Calculated properties

CsRb2KF4 (Imm2) | r2SCAN+D3(BJ) (remark: without LO-TO splitting) | top optical phonon: 309 cm-1
In2Ga3S2 (#166) | r2SCAN+D3(BJ) | density of states within about 0.2 eV of the Fermi level: 0.293 states/eV per atom
Sn6STe5 (#164), with the lattice vectors of Pb6STe5 | MACE-MPA-0 (machine-learned potential) | lowest optical phonon at the zone centre (negative if imaginary): -83.86 cm⁻¹
Ag3Pt (#221), (111)-plane biaxial strain: +2%, cell clamped out of plane | EAM (force field) | energy relative to the unstrained cell: 11.40 meV/atom | mean in-plane stress, positive in tension: 5.258 GPa
CoCuEuP2 (#119) | PBEsol | density of states within about 0.2 eV of the Fermi level: 1.122 states/eV per atom | spin polarisation near the Fermi level: 60.90 % | shear modulus (Hill average): 77.83 GPa | Young's modulus (Hill average): 193.2 GPa | elastic constant C11: 235.3 GPa | elastic constant C12: 60.76 GPa
PbF4 (lead tetrafluoride) (#43), with the lattice vectors of ZrF4 | r2SCAN0 | theoretical smallest direct gap: 4.788 eV
Zn3CdSeTe3 (#38), under biaxial strain of +1% in the (010) plane | LDA | theoretical band gap: 0.7 eV
ZnMg5Te3Se3 (#146) | r2SCAN | density: 3.831 g/cm³ | mean distance to the nearest neighbour: 2.579 Å | lattice constant a: 7.556 Å | lattice constant c: 21.21 Å | mean distance from Te to its 4 nearest neighbours: 2.737 Å
Ca3SiO (Imma) | r2SCAN | lowest optical phonon at the zone centre (negative if imaginary): 10.41 cm⁻¹
Mg3CaP2N6 (#1) | PBEsol | energy of formation: -1.1 eV/atom
cubic BAs (F-43m), -1% biaxial strain in the (110) plane | PBEsol (remark: without LO-TO splitting) | top optical phonon: 709 cm-1; vs lab value: unstrained BAs (zinc blende, F-43m): highest zone-centre phonon 698 cm⁻¹ (single crystal, 294 K, Raman spectroscopy)
Ba3P2S8 (barium orthothiophosphate) (#166) | r2SCAN+D3(BJ)-ATM | volume: 25 Å³/atom
Ga2Au3Ba (#191) | HSE06 | theoretical band gap: 0.0 eV
MoVS3Se (#1) | LDA | theoretical band gap: 0.0 eV
AuRb2H5 (#107) | PET-OMAD-S (machine-learned potential) | lowest optical phonon at the zone centre (negative if imaginary): 58.84 cm⁻¹
Zn4MgS4Te (#1) | OFR2 | mean electron mass: 0.18 m_e
Ta5V2 (R-3m) | r2SCAN | phonon-limited resistivity at 300 K: 32 μΩ cm
CuNi2Mo (#123) | r2SCAN | energy of formation: 0.0 eV/atom
ZrMoSi6 (P4/mmm) | PBEsol+DMFT | largest lasting moment of a d shell in the paramagnet: 0.261 μB | largest instantaneous moment of a d shell: 1.726 μB | mass enhancement of the quasiparticles: 1.113
Cd3MnTe4 (#215) | PBEsol (remark: not the ground state) | energy of formation: -0.3 eV/atom
MgZr3C (Pm-3m) | r2SCAN | density of states within about 0.2 eV of the Fermi level: 0.480 states/eV per atom
GaHg2AgSe4 (#121) | PBEsol | bulk modulus: 56 GPa
PbSiO3 (Pm-3m), -4.5% biaxial strain in the (001) plane, other dimensions held | LC-ωPBE | theoretical band gap: 8.4 eV
BaLaZn2Si2 (P-3m1), +2% biaxial strain in the (0001) plane | HSE06 | volume: 25 Å³/atom